AgCuSnTe3 (space group P21/m), +0.8% uniaxial strain along [100] / PBEsol / D(E) averaged from about 0.4 eV below to about 0.4 eV above EF: 0.441 states/eV per atom / energy relative to the unstrained structure: 0.201 meV/atom / uniaxial normal stress (compression negative): 0.407 GPa
TiMoGe (space group Pnma) / BLYP / D(E) averaged from about 0.4 eV below to about 0.4 eV above EF: 0.568 states/eV per atom
Ti₇Fe₄Co₂ (space group C2/m) / BEEF-vdW / D(E) averaged from about 0.4 eV below to about 0.4 eV above EF: 1.215 states/eV per atom / spin polarisation near the Fermi level: -14.30 % / maximum atom-resolved spin moment: 1.194 μB
ZrCoSi (space group Pnma) / rev-vdW-DF2 / D(E) averaged from about 0.4 eV below to about 0.4 eV above EF: 0.710 states/eV per atom
Mg₅CuNi₂O₈ (space group P4/mmm) / AM05 / D(E) averaged from about 0.4 eV below to about 0.4 eV above EF: 0.309 states/eV per atom / spin polarisation near the Fermi level: -4.08 % / maximum atom-resolved spin moment: 1.245 μB
Ca₂AlGaN₂ (space group Pmma) / PBEsol (remark: doubtful) / D(E) averaged from about 0.4 eV below to about 0.4 eV above EF: 0.165 states/eV per atom
Sc₆Co₂Ru₃ (space group Immm) / r2SCAN / D(E) averaged from about 0.4 eV below to about 0.4 eV above EF: 0.619 states/eV per atom / G_VRH: 44.36 GPa / VRH-averaged elastic modulus E: 118.5 GPa / isotropic Poisson ratio (VRH): 0.336 / longitudinal sound velocity vl (polycrystalline): 5.424 km/s / polycrystalline transverse sound velocity: 2.699 km/s
Sr2LaFe3O9 (space group P-3m1) / vdW-DF-cx / D(E) averaged from about 0.4 eV below to about 0.4 eV above EF: 0.329 states/eV per atom / spin polarisation near the Fermi level: -46.78 % / maximum atom-resolved spin moment: 2.823 μB [lab value: Sr2LaFe3O9 (P-3c1): ordered moment = 2.53 μB (for Fe, 5 K, neutron powder diffraction)]
MnH₂ (space group I4/mmm), under 5 GPa pressure / PBEsol+SOC (remark: not the ground state) / D(E) averaged from about 0.4 eV below to about 0.4 eV above EF: 0.730 states/eV per atom / maximum atom-resolved spin moment: 1.978 μB / largest single-atom μ_orb (magnitude): 0.013 μB
Zr5CdPb3 (space group P63/mcm), -0.5% biaxial strain in the (0001) plane / mTASK / D(E) averaged from about 0.4 eV below to about 0.4 eV above EF: 0.653 states/eV per atom
Mo₂WSi₃C₆ (space group P3m1) / r2SCAN / D(E) averaged from about 0.4 eV below to about 0.4 eV above EF: 0.389 states/eV per atom
HfNbS4 (space group P-3m1), +2.4% uniaxial strain along [1-100], other dimensions held / SCAN / D(E) averaged from about 0.4 eV below to about 0.4 eV above EF: 0.364 states/eV per atom
SiTe₂ (space group Pa3̄), uniaxially strained by +0.8% along [111] / HISS / D(E) averaged from about 0.4 eV below to about 0.4 eV above EF: 0.438 states/eV per atom
CaScMn₂Ge₂ (space group P3̄m1), ↑↑↓ spin order / r2SCAN / D(E) averaged from about 0.4 eV below to about 0.4 eV above EF: 0.531 states/eV per atom / spin polarisation near the Fermi level: -18.06 % / maximum atom-resolved spin moment: 3.779 μB / relative total energy (ferromagnetic start = 0): -24.18 meV per Mn atom
SnGe3Si10 (space group R3m) / PBEsol / D(E) averaged from about 0.4 eV below to about 0.4 eV above EF: 0.101 states/eV per atom
HfTaW₂Si₄C₈ (space group Cm) / MGGAC / D(E) averaged from about 0.4 eV below to about 0.4 eV above EF: 0.303 states/eV per atom
HfZr₆N₇ (space group R3̄m), under 6 GPa pressure / r2SCAN / D(E) averaged from about 0.4 eV below to about 0.4 eV above EF: 0.315 states/eV per atom
SrCu4Sn2 (space group I4/mcm) / HSE06 / D(E) averaged from about 0.4 eV below to about 0.4 eV above EF: 0.239 states/eV per atom
ordered HfS₁.₂Te₀.₈ (space group P3m1) / LDA / D(E) averaged from about 0.4 eV below to about 0.4 eV above EF: 0.268 states/eV per atom
La2CoIn8 (space group P4/mmm) / LDA / D(E) averaged from about 0.4 eV below to about 0.4 eV above EF: 0.508 states/eV per atom
Y₈C₂BiPb₃ (space group Amm2) / LDA / D(E) averaged from about 0.4 eV below to about 0.4 eV above EF: 0.475 states/eV per atom
Mg₃PbH₂ (space group Cmcm) / r²SCAN+SOC / D(E) averaged from about 0.4 eV below to about 0.4 eV above EF: 0.077 states/eV per atom
Ti3W2Rh (space group I4/mmm), I4/mmm order with 67% unlike pairs / LDA / D(E) averaged from about 0.4 eV below to about 0.4 eV above EF: 0.931 states/eV per atom
Zr₄Pt₂NiPd (space group P1), P1 chemical order, 56% hetero-pairs / PBEsol / D(E) averaged from about 0.4 eV below to about 0.4 eV above EF: 0.809 states/eV per atom / energy difference ΔE with respect to the Pm ordered configuration: -2.561 meV/atom